DFT results

| crystal | space group | system | method | remark | result | lab value |
|---|---|---|---|---|---|---|
| MgAg4Sn | F-43m | - | LDA | doubtful | DOS near E_F (about ±0.2 eV) 0.190 states/eV per atom | - |
| Pt | Fm-3m | - | GGA-PBE | - | polycrystalline shear wave velocity 1.616 km/s; Debye temperature from elastic constants 218.2 K | transverse speed of sound 1690 m/s (fcc), Debye temperature 240 K (compiled low-temperature limit) |
| LuNbO4 | P2/c | - | WC | - | calculated minimum direct energy gap 3.597 eV | - |
| ordered Na0.5Li0.5Cl | Amm2 | - | PBE+D4 | - | conduction-band effective mass 0.45 m_0 | - |
| ordered Cd0.5Zn0.5Br2 | - | freestanding sheet | GGA-PBEsol | - | cell length a 3.828 Å; b lattice parameter 6.686 Å; nearest-neighbor distance averaged over all atoms 2.640 Å; thickness t measured between outermost atomic centres 3.071 Å | - |
| B20 CoSi | - | - | MACE-MPA-0 (machine-learned potential) | - | bulk modulus 254 GPa | bulk modulus 207 GPa |
| HfZrO4 | Cmmm | -1% biaxial strain in the (001) plane | GGA-PBEsol | - | cell length a 6.759 Å; b lattice parameter 6.773 Å; lattice parameter c 3.242 Å; volumetric mass density 7.467 g/cc; nearest-neighbor distance averaged over all atoms 2.069 Å; minimum first-shell coordination distance d_min of O 2.057 Å | - |
| LaB2C2 | P4/mbm | +1% uniaxial strain along [110] | GGA-PBEsol | - | volume 11 Å^3/atom | unstrained LaB2C2 (P4/mbm): volume 11.55 Å³/atom (diffraction) |
| HfGeSiSe6 | P2 | - | GGA-PBE | - | conduction-band effective mass 0.49 m_0 | - |
| ZrTiSn2S8 | P2/m | - | PBE+D3(BJ) | - | cell length a 6.324 Å; b lattice parameter 3.583 Å; lattice parameter c 11.27 Å; volumetric mass density 4.118 g/cc; nearest-neighbor distance averaged over all atoms 2.511 Å; interaxial angle β in the conventional cell 91.59 deg | - |
| HYO2 | Pmn21 | - | PBE0@PBE | - | calculated electronic band gap 7.2 eV | - |
| TiTaSiGe | Pmn21 | - | GGA-PBE | - | cell length a 3.491 Å; b lattice parameter 7.770 Å; lattice parameter c 4.772 Å; volumetric mass density 8.455 g/cc; nearest-neighbor distance averaged over all atoms 2.598 Å | - |